First-principles data

We ran HSE on Hg2S (space group Cmcm, orthorhombic) and found that its calculated minimum direct band gap is 1.65 eV.
We ran GGA-PBE on KSbP2S6 (space group P21) and found that its magnetic moment is 0.00 Bohr magnetons per atom.
When OsPaP (space group P-3m1, trigonal) is calculated with r²SCAN, the magnetic moment is 0.00 Bohr magnetons per atom.
When VAlO4 (space group P-1, triclinic) (nonmagnetic calculation) is calculated with r²SCAN, the bulk modulus K is 172 GPa.
Experiment gives AlLiO2 (P41212) a formation enthalpy of -1190 kJ/mol (298 K, Kubaschewski's thermochemical tables). We ran HSE on AlLiO2 (space group Fd-3m, cubic) and found that its enthalpy of formation is -2.83 eV per atom.
We ran r2SCAN+U on InCoO3 (space group P6_3mc, hexagonal) and found that its atomic volume is 11.3 Å^3/atom.
We ran r2SCAN0 on RbAlS2O8 (space group P-3m1, trigonal) and found that its atomic volume is 14.2 Å^3/atom.
When Ti8O11 (space group C2/m, monoclinic) is calculated with r2SCAN+U, the largest atom-resolved magnetic moment is 0.92 μB and the saturation magnetisation μ_0M_s is 0.00 T.